crystal; space group; case; functional; remark; result; measured
delafossite AgInO2; -; uniaxial strain ε = +2.4% along [1-100]; optB86b-vdW; -; cell volume per atom 15 Å³ per atom; unstrained AgInO2 (R-3m): volume 14.63 Å³/atom (diffraction)
LuLi2GaS4; I-4; -; GGA-PBEsol; -; average electron effective mass 0.67 m_0; -
Al2Se2Te; I41md, #109; at 4 GPa; r²SCAN; -; computed energy band gap 2.8 eV; -
chalcopyrite CdSnAs2; -; uniaxial strain ε = +3% along [110]; LDA; without LO-TO splitting; highest phonon wavenumber at q = 0 (without LO–TO splitting) 224 cm⁻¹; -
AgCu2SbSe4; I-42m, #121; -; r²SCAN; -; cell volume per atom 24 Å³ per atom; -
CaBrF; F-43m, #216; -; r2SCAN+D3(BJ)-ATM; doubtful: the cell and its end members may not have kept one structure; mixing energy relative to CaF2 and CaBr2 in the Fm-3m structure 336.8 meV per atom; -
Ti2Mo3WC3; P3m1; -; PET-OMAD-S (machine-learned potential); without LO-TO splitting; highest phonon wavenumber at q = 0 (without LO–TO splitting) 671 cm⁻¹; -
ScZrRuCu; F-43m; -; GGA-PBEsol; -; cell volume per atom 17 Å³ per atom; -
ScPt6In; P4/mmm, #123; -; LDA; -; cell volume per atom 15 Å³ per atom; -
Sr3Ca3Pt3Ag2Au; C2, #5; +1.2% equibiaxial strain in (100); PET-OMat-S (machine-learned potential); -; cell volume per atom 27 Å³ per atom; -
P2OS2; Cmc21, #36; -; r2SCAN+D3(BJ); without LO-TO splitting; highest phonon wavenumber at q = 0 (without LO–TO splitting) 1170 cm⁻¹; -
Ta2ZnAl; Amm2, #38; -; r²SCAN; -; formation energy -0.2 eV per atom; -
Ta2WMo2; I4mm, #107; -; HSE06; -; DOS near E_F (about ±0.2 eV) 0.480 states/eV per atom; -
TiCoAgCu; P4mm, #99; at 8 GPa; r²SCAN; -; "DOS near E_F (about ±0.2 eV) 0.848 states/eV per atom; avg. Fermi velocity v_F 2.364 10⁵ m/s; intraband plasma frequency ω_p (isotropic average) 3.789 eV; ħω_p,ab 4.032 eV; c-axis unscreened plasma energy 3.250 eV; direction-averaged ρλ 10.83 10⁻¹⁶ Ω m²"; -
t-HfO2; -; [001]–[110] shear strain: +3.6%; GGA-PBEsol; -; lowest Γ-point phonon frequency excluding acoustic modes (imaginary reported as negative) 103.9 cm⁻¹; -
Rb2PdOSe; Imm2, #44; -; LDA; -; formation energy -1.0 eV per atom; -
Hf3NiN; Cmcm, #63; -; r²SCAN; -; formation energy -1.1 eV per atom; -
Sc3B4; Immm, #71; -; GGA-PBEsol; -; electrical resistivity at 300 K 30 micro-ohm cm; -
CsLiAuBi; Ama2, #40; -; PET-OMAD-S (machine-learned potential); -; lowest Γ-point phonon frequency excluding acoustic modes (imaginary reported as negative) 16.12 cm⁻¹; -
CaAg2SiTe4; I-42m, #121; -; PET-OMat-S+D3(BJ) (machine-learned potential); doubtful: it relaxed to a cell whose proportions differ from the given one's by over 8%; cell volume per atom 32 Å³ per atom; -
In3GaP3As; Cm, #8; +1.2% equibiaxial strain in (001); GGA-PBEsol; -; cell volume per atom 25 Å³ per atom; -
PbMg2S2Se; Cmc21, #36; -; r²SCAN; -; hole effective mass (harmonic mean over directions) 1.365 m_0; -
B1 GeC; -; -; PET-OMat-S (machine-learned potential); -; energy relative to the R3m phase 832.9 meV per atom; -
zinc-blende ZnTe; -; -; PET-MAD-S 1.6 (machine-learned potential); -; cell volume per atom 29 Å³ per atom; volume 28.22 Å³/atom (diffraction)
Au4Si; I-42m, #121; uniaxial strain ε = -3% along [110]; r²SCAN; -; "a 5.678 angstrom; lattice constant c 5.569 angstrom; ρ_calc 15.11 g cm⁻³; average nearest-neighbour interatomic distance 2.495 angstrom; shortest Si nearest-neighbour distance 2.491 angstrom; distance from silicon to the furthest atom in its first coordination sphere 2.584 angstrom"; -
wurtzite InSb; -; -; HSE06; -; computed energy band gap 0.3 eV; InSb (sphalerite, F-43m): band gap 0.18 eV (at Γ)
B3As2Sb; I-4m2, #119; [001]–[110] shear strain: +4.5%; r²SCAN; -; "E_strain 12.82 meV per atom; shear stress σ_s 6.030 GPa"; -
LiSrBi; P4/nmm, #129; -; r²SCAN; -; computed E_g^dir 1.038 eV; -
Zn3AlO4; I-42m, #121; -; LDA; -; DOS near E_F (about ±0.2 eV) 0.105 states/eV per atom; -
SnTe; Pnma, #62; -2% equibiaxial strain in (100); r2SCAN+rVV10; without LO-TO splitting; highest phonon wavenumber at q = 0 (without LO–TO splitting) 143 cm⁻¹; -
Sc2PdAg; Fm-3m, #225; -; HSE06; -; "DOS near E_F (about ±0.2 eV) 0.534 states/eV per atom; avg. Fermi velocity v_F 7.319 10⁵ m/s"; -
Hg2AgAlS4; I-42m, #121; -; HSE06; -; computed E_g^dir 1.602 eV; -